DFT results

When In2GaAsP2 [Cc] is calculated with HSEsol, the calculated band gap is 1.23 eV.

We ran PBEsol on the (10-10) facet of scandium aluminum nitride (Sc2AlN3) [P-3m1, No. 164] (5.4 Å film) (remark: doubtful: it includes the strain energy of another functional's geometry) and found that its surface energy is 2.63 J/m².

We ran PET-OMat-S (machine-learned potential) on the (111) facet of fcc nickel (6.0 Å film) and found that its surface energy is 2.06 J/m². In the lab, Ni (Fm-3m) shows a mean surface energy of 1.81 J/m² (at the melting point).

When beta-tungsten monoboride [Cmcm, No. 63] is calculated with PBEsol, the lattice constant a is 3.154 Å, the lattice constant b is 8.449 Å and the lattice constant c is 3.083 Å. Experiment gives it a = 3.135, b = 8.454, c = 3.066 Å (on the paper's own axes).

When Al2Ga2PNSb2 [P2, No. 3] is calculated with MACE-MPA-0 (machine-learned potential) (remark: doubtful: the cell and its end members may not have kept one structure), the energy of mixing from GaAlPSb and GaAlNSb in the P2221 structure is 49.57 meV/atom.

When the (010) surface of β-Ag2Te [P21/c] (4.4 Å film) is calculated with LDA, the electron affinity is 4.22 eV.

When the (001) facet of niobium tungsten titanium oxide (NbWTi2O8) [Immm, No. 71] (10.2 Å film) is calculated with r²SCAN, the density of states within about 0.2 eV of the Fermi level is 0.635 states/eV per atom.

When a sheet of InGaSSe [R3m] (3 layers) is calculated with PBE+D3(BJ) (remark: doubtful), the electron affinity is 4.03 eV.

When the (010) facet of calcium zinc oxide (CaZn3O4) [Amm2, No. 38] (7.8 Å film) is calculated with WC (remark: doubtful: the cell's symmetry or starting geometry may have kept it from a lower structure), the surface energy is 2.55 J/m².

When FeTeSe [Pmn21, No. 31] is calculated with PBE, the volume is 19.0 Å³ per atom.

When the (11-20) facet of WC-type niobium mononitride [P-6m2, No. 187] (10.2 Å film) is calculated with LDA, the work function is 4.33 eV. Experimentally, NbN (phase not stated) has a work function of 3.92 eV.

We ran PBE on ZrHfCN [R3m, No. 160] and found that its density of states within about 0.2 eV of the Fermi level is 0.236 states/eV per atom and its mean Fermi velocity is 8.653 10⁵ m/s.

We ran r²SCAN on a substitutional Pd impurity at the Pt site in titanium platinum nickel silicide (Ti2PtNiSi2) [Pmn21, No. 31] (1 in 4) (remark: doubtful: the average over energy may be far from the value at the Fermi level itself, and can even change the other way) and found that its density of states within about 0.4 eV of the Fermi level is 0.430 states/eV per atom.

We ran PBEsol on a (110) film of ZnSe (about 8 Å thick, with S for the outermost Se) and found that its ionization potential is 5.85 eV.

We ran PET-OMat-S (machine-learned potential) on a neutral N vacancy (next to 1 Ga and 3 In) in indium gallium nitride (InGaN2) [P3m1, No. 156] (36-atom cell, from the pure elements) and found that its defect formation energy is 0.97 eV.

When a neutral Sb vacancy (site 3 of 4) in Sb4SSe3Te2 [P1] (30-atom cell, from the pure elements) is calculated with LDA (remark: doubtful: it includes the strain energy of another functional's geometry), the defect formation energy is 2.39 eV.

We ran rev-vdW-DF2 on magnesium tin oxide (MgSn3O4) [Pmm2, No. 25] and found that its energy of formation is -1.69 eV per atom.

When In3NP2 [P3m1] is calculated with PBEsol, the volume is 21.9 Å³ per atom.

When the (10-10) facet of NiAs-type NiBi (3.6 Å film) is calculated with PET-OMat-S (machine-learned potential), the surface energy is 0.63 J/m².

We ran rev-vdW-DF2 on a neutral Ge vacancy (site 2 of 4) in SnSiGe2 [P3m1, No. 156] (32-atom cell, from the pure elements) (remark: doubtful: it includes the strain energy of another functional's geometry) and found that its defect formation energy is 1.95 eV.

We ran MACE-MPA-0 (machine-learned potential) on a substitutional Sn impurity at the Ge site in WGeSi [I4mm, No. 107] (1 in 9) and found that its substitution energy is 1.34 eV.

When the (110) surface of Mg3Zn2O5 [I4/mmm] (6.4 Å film) is calculated with PBEsol, the mean distance to the nearest neighbour is 2.101 Å, the distance between the film's outermost nuclei is 4.352 Å and the shortest distance between two atoms is 2.082 Å.

When the (100) facet of AlGa2AsSb2 [Imm2, No. 44] (6.4 Å film) is calculated with PBE, the surface energy is 0.54 J/m².

We ran PBE on a (101) film of intermetallic NiFe (about 10 Å thick ({111} on the underlying cubic axes)) and found that its net moment is 1.69 μB per atom.